Computed values

r2SCAN predicts that Rb2MnBr4 (space group Fmmm) (-1% uniaxial strain along [001]) has an atomic volume of 34.3 A^3/atom.
r2SCAN+D3(BJ) predicts that C22H14N2 (space group P21/c) has an atomic volume of 9.1 A^3/atom. Experiment gives it a volume of 9.59 Å³/atom (293 K, diffraction).
PBEsol gives Al1 Re5 (space group No. 65) an atomic volume of 14.5 A^3/atom.
PBEsol predicts that Ag2Bi2SeS5 (space group Cm) (at 3 GPa) has an atomic volume of 23.0 A^3/atom.
BEEF-vdW gives InB5P3As3 (space group Cm) an atomic volume of 14.9 A^3/atom.
r2SCAN gives Nb1 Ru3 Ti1 W1 (space group No. 99) an atomic volume of 15.1 A^3/atom.
PBEsol predicts that Ni2AlB2 (space group Cmmm) has an atomic volume of 9.1 A^3/atom.
PET-MAD-S 1.6 (machine-learned potential) predicts that Ca2Rh3Zn (space group R-3m) (+1% uniaxial strain along [0001]) has an atomic volume of 17.7 A^3/atom.